First-principles data

Formula & Space group & Case & Theory & Remark & Result & experimental value \\
\hline
MgSiPAs & R3m & - & PET-MAD-S 1.6 (machine-learned potential) & without LO-TO splitting & highest zone-center phonon frequency 475 cm-1 & - \\
ScSnSe2I & I-4m2 & +3% uniaxial strain along [001], other dimensions held & revPBE & - & computed smallest direct gap 0.860 eV & - \\
HfNb2N3 & P4/mmm & - & PET-OMAD-S (machine-learned potential) & - & volume 10.8 Å³/atom & - \\
perovskite RbMnF3 & Pm-3m & - & DFT-r2SCAN & not the ground state & volume 15.2 Å³/atom & - \\
AuCo2BiO4 & C2/m & - & DFT-PBEsol & - & density of states within about 0.2 eV of the Fermi level 0.332 states/eV per atom & - \\
WGe & Pmma & - & DFT-r2SCAN & - & density of states within about 0.2 eV of the Fermi level 0.890 states/eV per atom & - \\
NaLiCoO2 & P21/c & - & PBE+U & - & largest spin moment on one atom 2.600 μB & - \\
Sr2LaNbO6 & P4/mmm & - & SevenNet-l3i5 (machine-learned potential) & - & volume 16.4 Å³/atom & - \\
GeSSe & - & nanosheet, +2.4% uniaxial strain in its plane, at right angles to a shortest lattice vector, other dimensions held & DFT-PBE & - & energy relative to the unstrained cell 4.579 meV/atom; uniaxial stress, positive in tension 1.685 N/m & - \\
Mg2Zn2S3Se & P3m1 & -1.6% biaxial strain in the (0001) plane & DFT-PBEsol & without LO-TO splitting & highest zone-center phonon frequency 387 cm-1 & - \\
HgTlAlTe4 & I-4 & - & DFT-PBEsol & - & density 6.753 g/cm³; mean distance to the nearest neighbour 2.703 Å; lattice constant a 6.098 Å; lattice constant c 12.46 Å; mean distance from the Tl site to its 4 nearest neighbours 2.897 Å & - \\
MnC2O6 & P21/c & -1.2% biaxial strain in the (001) plane & r²SCAN+D3(BJ) & - & volume 13.2 Å³/atom & unstrained MnC2O6 (C2/c): volume = 14.68 Å³/atom (diffraction) \\
BAlP2 & P-4m2 & - & DFT-PBEsol & - & volume 15.7 Å³/atom & - \\
TiRuO4 & P21/c & - & DFT-PBEsol & - & volume 9.5 Å³/atom & - \\
CoAuSn8 & C222 & -3% uniaxial strain along [100] & DFT-PBE & - & density of states within about 0.2 eV of the Fermi level 0.455 states/eV per atom; energy relative to the unstrained cell 6.250 meV/atom; uniaxial stress, positive in tension -2.620 GPa & - \\
Ge3Si11 & R3m & +1% uniaxial strain along [0001] & revTPSS & - & energy relative to the unstrained cell 1.068 meV/atom; uniaxial stress, positive in tension 1.687 GPa & - \\
cubic SrTiO3 & Pm-3m & +0.75% biaxial strain in the (001) plane & DFT-r2SCAN & - & mean electron effective mass 0.62 m_e & SrTiO3 (Pm-3m): electron mass = 1.8 mₑ (roughly, a density-of-states mass, at light doping, below 9 K, from the electronic specific heat, on Nb-doped single crystals) \\
Zn2Sn3O8 & C2/m & - & PBE+D3(BJ) & - & volume 12.8 Å³/atom & - \\
Au2CuSn3 & C2/m & +2% uniaxial strain along [010] & DFT-PBEsol & - & volume 21.2 Å³/atom & - \\
Sr3HfMn2O9 & P4mm & -2.25% biaxial strain in the (001) plane, other dimensions held & r²SCAN+rVV10 & - & density of states within about 0.4 eV of the Fermi level 0.244 states/eV per atom; largest spin moment on one atom 2.717 μB & - \\
CaCu2O2 & I41/amd & +2% biaxial strain in the (001) plane, other dimensions held & PET-OMat-S+D3(BJ) (machine-learned potential) & - & energy relative to the unstrained cell 4.803 meV/atom; mean in-plane stress, positive in tension 2.869 GPa & - \\
CuI & - & sheet & DFT-PBEsol & - & lowest optical phonon at the zone centre (negative if imaginary) 31.79 cm⁻¹ & - \\
orthorhombic PdGe & - & - & DFT-r2SCAN & - & density of states within about 0.2 eV of the Fermi level 0.266 states/eV per atom & - \\
Cs3AgO & P63/mmc & -1% biaxial strain in the (10-10) plane & DFT-PBEsol & doubtful & hole mass (harmonic mean over directions) 1.124 m_e & - \\